First-principles data

crystal, space group, system, experiment, method, result
Pb3SSeTe, No. 107, -, -, PET-OMat-S (machine-learned potential), min. optical phonon freq. at Γ (imag. as negative) -51.10 cm-1
Zn4SeS3, No. 215, at 10 GPa, -, DFT (PBEsol), min. optical phonon freq. at Γ (imag. as negative) 60.59 cm-1; ⟨ε∞⟩ 6.346; orientationally averaged refractive index in the long-wavelength limit 2.519; linear birefringence (e-ray index minus o-ray index) 0.000
Zn2PBr, -, isolated sheet, -, DFT (PBEsol), min. optical phonon freq. at Γ (imag. as negative) 49.57 cm-1
w-BN, P63mc, +1.2% uniaxial strain along [1-100], "unstrained BN (F-43m): electronic permittivity 4.46; unstrained BN (phase not stated): refractive index 2.117 (at 589 nm, cation coordination 4, mean if anisotropic)", DFT (PBE), min. optical phonon freq. at Γ (imag. as negative) 470.3 cm-1; ⟨ε∞⟩ 4.630; orientationally averaged refractive index in the long-wavelength limit 2.152
PbF4, No. 139, at 2 GPa, -, PBE+D3(BJ), min. optical phonon freq. at Γ (imag. as negative) 101.5 cm-1; ⟨ε∞⟩ 3.168; orientationally averaged refractive index in the long-wavelength limit 1.780
GaInNAs, No. 25, -, -, PET-OMat-S (machine-learned potential), min. optical phonon freq. at Γ (imag. as negative) 90.59 cm-1
CdZnSeTe, R3m, +1% uniaxial strain along [1-100], -, Stillinger-Weber (force field), min. optical phonon freq. at Γ (imag. as negative) 68.69 cm-1
CsReS4, I41/amd, -, -, DFT (PBE), min. optical phonon freq. at Γ (imag. as negative) -28.39 cm-1